DFT results

Compound	Symmetry	Case	Theory	Remark	Result	measured
GeSi₇C₇Sn	No. 156	In(Si) center (site 4 of 7), site fraction 1/21	AM05	doubtful: it includes the strain energy of another functional's geometry	substitutional energy 0.43 eV	-
intermetallic Ca₅Zn₂Al	No. 69	Zn(Al)⁰ center, 32-site supercell, all Δμ = 0 relative to the elemental phases	optB88-vdW	doubtful: it includes the strain energy of another functional's geometry	formation enthalpy 0.40 eV	-
La4PdPS2	P2/m	-	MS1	-	cell volume per atom 26.8 Å³ per atom	-
Ni3ZnSi2	P6/mmm	neutral Zn vacancy, 36-atom cell	MGGAC	-	average DOS within approximately ±0.4 eV of the Fermi level 0.430 states/eV per atom	-
calcium lead iodide Ca₂PbI₆	No. 162	isolated sheet, N = 3 layers	DFT (LDA)	-	conduction band minimum below the vacuum level 3.36 eV	-
thorium lead iodide ThPbI₆	No. 163	-	DFT-HSE06	-	a 7.798 Å; lattice constant c 14.26 Å	-
LuAuIn	P-62m	-	PET-OMat-S (machine-learned potential)	-	cell volume per atom 22.3 Å³ per atom	-
Hg₂TeBr₃	No. 14	-	DFT (LDA)	-	calculated largest Eg near the Fermi energy 1.728 eV; calculated energy gap between occupied and unoccupied states 1.728 eV	band gap = 2.03 eV (optical absorption edge)
TaAu	-	(101) film, about 12 Å thick ({111} on the underlying cubic axes), with V for the outermost Ta	HISS	doubtful: the result may owe much to the strain of another method's geometry	vacuum work function 4.10 eV	-
intermetallic Fe₃Co₂Pt₇Ni₂	No. 123	Al(Pt) center (next to 8 Co and 4 Pt), 7.14% Al doping	DFT-PBEsol	-	average DOS within approximately ±0.4 eV of the Fermi level 1.072 states/eV per atom; spin polarization around the Fermi energy -33.89 %; net spin magnetization integrated over the cell 29.74 Bohr magnetons; largest local magnetic moment (spin contribution) 2.875 Bohr magnetons	-
Si₂GeN₄	No. 11	-	DFT-r2SCAN	-	calculated largest Eg near the Fermi energy 4.263 eV; calculated energy gap between occupied and unoccupied states 4.263 eV	-
strontium silicide Sr₅Si₄	-	slab cut parallel to the (010) plane, approx. thickness 7 Å, Ca instead of the outermost Sr	DFT-r2SCAN	-	vacuum work function 3.35 eV	-